optB88-vdW gives ZrSnSe2Te2 (C2/m) (remark: without LO-TO splitting) a top zone-centre optical mode of 206 cm^-1.

SevenNet-0 (machine-learned potential) predicts that tetragonal LuZnGa2 (#123) (remark: without LO-TO splitting) has a top zone-centre optical mode of 141 cm^-1.

SevenNet-0+D3(BJ) (machine-learned potential) gives trigonal BaRhSbO6 (#149) (remark: without LO-TO splitting) a top zone-centre optical mode of 588 cm^-1.

r2SCAN+D3(BJ) predicts that BaSrCaB2O6 (Cm) (remark: without LO-TO splitting) has a top zone-centre optical mode of 1258 cm^-1.

r2SCAN+D3(BJ) gives tetragonal K2ZnGeO4 (#82) (in the K2CdGeO4 lattice) (remark: without LO-TO splitting) a top zone-centre optical mode of 747 cm^-1. Experimentally, unstrained K2ZnGeO4 (Pca21) has a highest zone-centre phonon of 801.5 cm⁻¹ (powder, Raman).

PET-MAD-S 1.6+D3(BJ) (machine-learned potential) predicts that monoclinic Mo2W2Se7S (#8) (-1.5% strain along [001], no Poisson relaxation) (remark: without LO-TO splitting) has a top zone-centre optical mode of 402 cm^-1.

r2SCAN predicts that tetragonal Ir2InGa (#123) (remark: without LO-TO splitting) has a top zone-centre optical mode of 228 cm^-1.

r2SCAN predicts that orthorhombic CaPd2AsP3 (#44) (+1.2% (001) biaxial strain) (remark: without LO-TO splitting) has a top zone-centre optical mode of 491 cm^-1.

PBEsol gives tetragonal LaBiCu2O2Te2 (#99) (in the LaYCu2O2Te2 lattice) (remark: without LO-TO splitting) a top zone-centre optical mode of 409 cm^-1.

r2SCAN predicts that rhombohedral Ga4AlP3As2 (#160) (remark: without LO-TO splitting) has a top zone-centre optical mode of 448 cm^-1.

PBEsol gives NbMoCuAl3 (R3m) (remark: without LO-TO splitting) a top zone-centre optical mode of 562 cm^-1.

PET-OMat-S (machine-learned potential) gives Au3CuCl4 (I-42m) (on the lattice of Ag3CuCl4) (remark: without LO-TO splitting) a top zone-centre optical mode of 215 cm^-1.

r2SCAN gives rhombohedral Ba2SrH3O3Br3 (#146) (uniaxial [11-20] strain of +1%) (remark: without LO-TO splitting) a top zone-centre optical mode of 3735 cm^-1.

SevenNet-l3i5 (machine-learned potential) gives rhombohedral CdZn4Se4Te (#160) (+0.8% (11-20) biaxial strain) (remark: without LO-TO splitting) a top zone-centre optical mode of 206 cm^-1.

PBEsol gives monoclinic H4FeO2Br2 (#12) (remark: without LO-TO splitting) a top zone-centre optical mode of 3355 cm^-1.

SevenNet-l3i5+D3(BJ) (machine-learned potential) predicts that trigonal Ca2Al2Se5 (#164) (remark: without LO-TO splitting) has a top zone-centre optical mode of 479 cm^-1.

r2SCAN predicts that rhombohedral Na6B2AsP3 (#146) (remark: without LO-TO splitting) has a top zone-centre optical mode of 1104 cm^-1.

HSE06 gives Al4N3As (Pmm2) (remark: without LO-TO splitting) a top zone-centre optical mode of 691 cm^-1.

optB88-vdW predicts that rocksalt InAs (-4.5% strain along [110], no Poisson relaxation) (remark: without LO-TO splitting) has a top zone-centre optical mode of 139 cm^-1. When unstrained InAs (zinc blende, F-43m) is measured, the highest zone-centre phonon is 217.3 cm⁻¹ (300 K, Raman).

PBEsol predicts that BiGaF6 (R-3) (-0.5% biaxial strain in the (11-20) plane) (remark: without LO-TO splitting) has a top zone-centre optical mode of 573 cm^-1.

r2SCAN predicts that trigonal BaLaNi2P2 (#164) (remark: without LO-TO splitting) has a top zone-centre optical mode of 296 cm^-1.

PBEsol0 gives rhombohedral CaHfO3 (#161) (remark: without LO-TO splitting) a top zone-centre optical mode of 815 cm^-1.

r2SCAN gives triclinic RbCdSbBr3Cl3 (#1) (uniaxial [100] strain of -1.6%) (remark: without LO-TO splitting) a top zone-centre optical mode of 231 cm^-1.

MACE-MPA-0+D3(BJ) (machine-learned potential) predicts that tetragonal AgMn2InTe4 (#121) (-0.75% (001) biaxial strain) (remark: without LO-TO splitting) has a top zone-centre optical mode of 184 cm^-1.

LDA gives tetragonal IrAgCu2 (#123) (at 2.5 gigapascals) (remark: without LO-TO splitting) a top zone-centre optical mode of 263 cm^-1.

r2SCAN predicts that orthorhombic RbKAlF5 (#47) (remark: without LO-TO splitting) has a top zone-centre optical mode of 636 cm^-1.

PET-OMAD-S (machine-learned potential) predicts that trigonal NaTlCu2Te2 (#164) (remark: without LO-TO splitting) has a top zone-centre optical mode of 197 cm^-1.

PBEsol gives trigonal MgPb2SSe2 (#164) (remark: without LO-TO splitting) a top zone-centre optical mode of 254 cm^-1.

PET-MAD-S 1.6 (machine-learned potential) predicts that trigonal Si2CGe (#156) (remark: without LO-TO splitting) has a top zone-centre optical mode of 809 cm^-1.

PET-OMAD-S (machine-learned potential) predicts that Cs2ZrCl6 (P-3m1) (+1% uniaxial strain along [1-100]) (remark: without LO-TO splitting) has a top zone-centre optical mode of 313 cm^-1.

r2SCAN predicts that AlB2-type ZrB2 (+1% biaxial (10-10) strain at constant perpendicular cell length) (remark: without LO-TO splitting) has a top zone-centre optical mode of 768 cm^-1.

PET-OMAD-S (machine-learned potential) gives trigonal GaAl3N3As (#156) (-1.6% (0001) biaxial strain) (remark: without LO-TO splitting) a top zone-centre optical mode of 695 cm^-1.